Computed values

With r2SCAN, we obtain for BaMgCu (P4/nmm) a bulk modulus of 15 GPa. Calculations on AgFeO3 (Pnma) with r2SCAN+U yield a bulk modulus of 149 GPa. Calculations on Li2PbTeO6 (R3) with r2SCAN+rVV10 yield a bulk modulus of 76 GPa. Calculations on KSc2Ta7C9 (P4/mmm) with r2SCAN yield a bulk modulus of 143 GPa. Calculations on KSbTe2 (Fd-3m) with r2SCAN+rVV10 yield a bulk modulus of 33 GPa. Calculations on PbHo2Te4 (Pnma) with r2SCAN yield a bulk modulus of 38 GPa. With r2SCAN+rVV10, we obtain for LaRu2B2 (Fddd) a bulk modulus of 181 GPa. Calculations on LiRh3Cu4In8 (Pm-3m) with r2SCAN yield a bulk modulus of 118 GPa. Calculations on Ga8BiAs7 (F-43m) with r2SCAN yield a bulk modulus of 67 GPa. Calculations on CuAu3 (Pm-3m) with r2SCAN yield a bulk modulus of 154 GPa. Calculations on Tl(OH)F2·H2O (Cm) with r2SCAN+rVV10 yield a bulk modulus of 70 GPa. Calculations on Hf3Zr5N2 (Ibam) with r2SCAN yield a bulk modulus of 129 GPa. Calculations on TiMo6S14Br12 (R-3m) with r2SCAN+D4 yield a bulk modulus of 22 GPa. Calculations on Ni2GeAs (P-6m2) with r2SCAN yield a bulk modulus of 154 GPa. Calculations on NbN (P-62m) with PBEsol yield a bulk modulus of 306 GPa. Experiment gives NbN (hexagonal epsilon-NbN, P63/mmc) a bulk modulus of 373.3 GPa (ceramic, 300 K, ultrasonic interferometry). Calculations on PtMo15O47 (P1) with r2SCAN yield a bulk modulus of 31 GPa.